Computed values

formula & symmetry & system & experiment & functional & remark & highest zone-center phonon [cm-1] \\
\hline
PdIn2 & I4/mcm & - & - & SevenNet-0 (machine-learned potential) & without LO-TO splitting & 165 \\
m-HfO$_{2}$ & - & - & highest zone-centre phonon = 773 cm⁻¹ (Raman scattering) & r²SCAN+D3(BJ)-ATM & without LO-TO splitting & 774 \\
calcium tin arsenide CaSn$_{2}$As & P4/mmm & at the lattice parameters of CaSn$_{2}$Sb & - & SOGGA & without LO-TO splitting & 176 \\
BaSbAs & P3m1 & - & - & optB88-vdW & without LO-TO splitting & 107 \\
TaZnAl$_{2}$ intermetallic & I4/mmm & - & - & SevenNet-l3i5 (machine-learned potential) & without LO-TO splitting & 337 \\
wurtzite CdO & P63mc & +1.5% biaxial strain in the (10-10) plane & unstrained CdO (rocksalt, Fm-3m): highest zone-centre phonon = 262 cm⁻¹ (infrared measurements) & PBEsol & without LO-TO splitting & 439 \\
CdZn$_{2}$SeTe$_{2}$ & P2 & - & - & HSE06 & without LO-TO splitting & 198 \\
Cs2YbCl4 & I4/mmm & at 1.5 GPa & - & N12 & without LO-TO splitting & 280 \\
hafnium zirconium tin sulfide HfZrSnS$_{6}$ & R3 & at 2 GPa & - & HSE06+D3(BJ) & without LO-TO splitting & 355 \\
Sc$_{4}$Zr$_{2}$In$_{2}$ON & I4/mmm & - & - & PBEsol & without LO-TO splitting & 542 \\
B$_{2}$NP & I$\bar{4}$2d & +1% axial strain in the [100] direction & - & r²SCAN & without LO-TO splitting & 926 \\
Ga$_{3}$AlN$_{3}$As & P3m1 & - & - & MACE-MPA-0 (machine-learned potential) & without LO-TO splitting & 611 \\